Within rVV10, Fe₃Al₂Si₄ (Cmcm) is found to have a volume of 12.7 Å³/atom. When it is measured, the volume is 12.81 Å³/atom (293 K, diffraction). dinickel orthosilicate (Fd3̄m) was studied in BEEF-vdW, where its volume equals 9.7 Å³/atom. Measurements on it find a volume of 9.30 Å³/atom (296 K, diffraction). Ni2TaAl (Fm-3m) was studied in rVV10, where its volume equals 13.6 Å³/atom. bcc elemental chromium was studied in RPBE, where its longitudinal speed of sound equals 6.51 km/s, its transverse speed of sound equals 4.12 km/s and its Debye temperature equals 580 K. Measurements on it find a longitudinal speed of sound of 6622 m/s (bcc, polycrystal), a transverse speed of sound of 4.03 km/s (polycrystal, 293 K) and a Debye temperature of 630 K (low-temperature value).